Calculated properties

Y₈C₃I₉ [No. 12] by a sum over the Fermi surface (r²SCAN on LDA's structure, without spin-orbit coupling) => ⟨ω_p⟩ 1.75 eV, minimum plasma energy ħω_p over all directions 0.46 eV, maximum directional plasma frequency ω_p,max 2.95 eV, RMS Fermi velocity v_F,rms 3.70 10⁵ m/s, product of bulk resistivity and electron mean free path 62.3 10⁻¹⁶ Ω m², ρ × λ (best axis) 22.5 10⁻¹⁶ Ω m²
ZnSe₂C₂N₂ [No. 19] by r²SCAN, of the electrons alone, at long wavelengths => n 1.749, linear birefringence 0.304
HfTiO4 [P-4m2] by r²SCAN => cell volume per atom 10.5 Å3/atom
Sc3B4S [R-3m] by r²SCAN => cell volume per atom 11.8 Å3/atom
manganese nickel copper germanide MnNiCuGe₂ [No. 51] by r²SCAN => charge-current spin polarization P_j (majority spin positive) 34 %, minimum plasma energy ħω_p over all directions 3.96 eV, maximum directional plasma frequency ω_p,max 5.19 eV, product of bulk resistivity and electron mean free path 13.3 10⁻¹⁶ Ω m², ρ × λ (best axis) 11.5 10⁻¹⁶ Ω m², (ρλ)_max (worst axis) 18.2 10⁻¹⁶ Ω m²
Cs2NaAlAs2 [Ibam] by DD-RSH-CAM with spin-orbit coupling => computed smallest vertical gap relative to the band gap E_g, both from DD-RSH-CAM 0.14 eV
KSnBr3 [R3c] by r²SCAN+rVV10 => largest squared coupling factor of the longitudinal thickness mode 28.4 %, maximum longitudinal piezoelectric stress coefficient 1.18 C m⁻²
IrLu₂GeTe [No. 160] by r²SCAN => charge-current spin polarization P_j (majority spin positive) 0.0 %, minimum plasma energy ħω_p over all directions 0.92 eV, maximum directional plasma frequency ω_p,max 3.99 eV, product of bulk resistivity and electron mean free path 21.9 10⁻¹⁶ Ω m², ρ × λ (best axis) 15.3 10⁻¹⁶ Ω m², (ρλ)_max (worst axis) 150.0 10⁻¹⁶ Ω m²
CsCl-type GaIr [No. 221] by r²SCAN => net spin moment 0.00 Bohr magnetons per atom
β1-ZnNi by r²SCAN, from the optical spectrum => plasma frequency of the conduction electrons 6.47 eV
yttrium platinum telluride Y₄PtTe₃ [No. 221] by r²SCAN => net spin moment 0.17 Bohr magnetons per atom
calcium lanthanum titanium oxide CaLa₄Ti₄O₁₅ [No. 165], (10-10) surface plane by r²SCAN => specific surface energy 1.21 J/m²
Cu2S [P43212] by r²SCAN => cell volume per atom 14.6 Å3/atom; vs measured: volume 15.02 Å³/atom (diffraction)
PbMgZn2Te4 [R3m] by r²SCAN => net spin moment 0.00 Bohr magnetons per atom
lithium copper silicide LiCu₂Si [No. 225] by r²SCAN => resistivity ρ at 300 K 5.4 uOhm cm
barium aluminum phosphide BaAl₂P₂ [No. 194] by r²SCAN+rVV10 => cell volume per atom 24.1 Å3/atom